DFT results

BN (space group F-43m) by HSE06@PBE => computed band gap 5.86 eV; vs experiment: band gap = 6.4 eV (zincblende, 300 K, indirect)
orthorhombic HInO2 (space group Pmn21) by PBE0@PBE => computed smallest direct gap 4.210 eV; vs experiment: optical gap = 3.7 eV (at an unstated temperature, by diffuse reflectance, on a powder)
rhombohedral In5AlN6 (space group R3) by r2SCAN => computed widest gap near the Fermi level 0.644 eV, computed gap between filled and empty levels 0.644 eV
Cd8S4Se3Te (space group Pm), neutral S-on-Se antisite (site 3 of 3), 32-atom cell, from the pure elements by r2SCAN (remark: doubtful: it includes the strain energy of another functional's geometry) => formation energy -0.02 eV
CaHfIrZn (space group F-43m), (110) surface, 7.0 Å film by PBEsol => work function 3.61 eV
Ta3VO10 (space group Amm2), Mo substituting for Ta (site 3 of 3), 1 in 9 by r2SCAN => substitution energy 2.58 eV
hexagonal zirconium mononitride (space group P63/mmc), neutral N vacancy (V(N)), calculated in a cell of 36 atoms by PBE => mean outward shift of the defect site's first shell of neighbours 0.042 Å, largest shift of a host atom 0.084 Å
Ge3C (space group P3m1) by PBEsol => density of states within about 0.2 eV of the Fermi level 0.168 states/eV per atom